Calculated properties

crystal  symmetry  system  method  remark  mean atomic volume [Å³ per atom]  expt.
CdCuW2O8  P2  -  SevenNet-0 (machine-learned potential)  -  12.6  -
YVTe4  P-6m2  1.5 GPa  MACE-MPA-0 (machine-learned potential)  -  29.7  -
CoCu2Al3  Fmm2  -  CHGNet 0.3.0 (machine-learned potential)  doubtful: it relaxed to a cell whose proportions differ from the given one's by over 8%  13.7  -
V2O3  R-3m  -0.8% biaxial strain in the (0001) plane  PET-MAD-S 1.6 (machine-learned potential)  -  18.4  unstrained V2O3 (R-3c): volume 9.88 Å³/atom (diffraction)
Mg4ZrN4  P-43m  ε_biax = +1% in the (001) plane  DFT (PBE)  -  13.6  -
TaNbN2  P-6  -  PET-MAD-S 1.6 (machine-learned potential)  -  11.5  -
BiSbTe3  Immm  -  PET-OMAD-S (machine-learned potential)  -  31.7  -
Hf2ZrTiN4  P2/m  ε_biax = +2% in the (001) plane  DFT (PBEsol)  -  11.3  -
In3Al2N2Sb3  Imm2  -  DFT (PBE)  -  23.8  -
CaH2  P42/nmc  16 GPa  PET-MAD-S 1.6+D3(BJ) (machine-learned potential)  -  10.1  CaH2 (Pnma) at ambient pressure: volume 12.23 Å³/atom (293 K, diffraction)
BrF3  Cmc21  +0.5% biaxial strain in the (001) plane  vdW-DF-C09  doubtful: it relaxed to a cell whose proportions differ from the given one's by over 8%  14.8  unstrained BrF3 (Cmc21): volume 16.07 Å³/atom (diffraction)
InGaAl2O6  R3  -  DFT (PBEsol)  -  9.8  -
Sn5C3  R3m  2 GPa  DFT (PBEsol)  -  18.0  -
Ruddlesden-Popper Ba2PbO4  -  -  DFT-LDA  -  17.4  volume 17.53 Å³/atom (diffraction)
Cu3Al5  Pm  ε_[100] = +2%, uniaxial  DFT (PBE)  -  14.6  -
NaInW2O8  P2/c  0% unlike-species pairs, P2/c ordering  DFT-LDA  -  12.0  NaInW2O8 (P2/c): volume 12.27 Å³/atom (diffraction)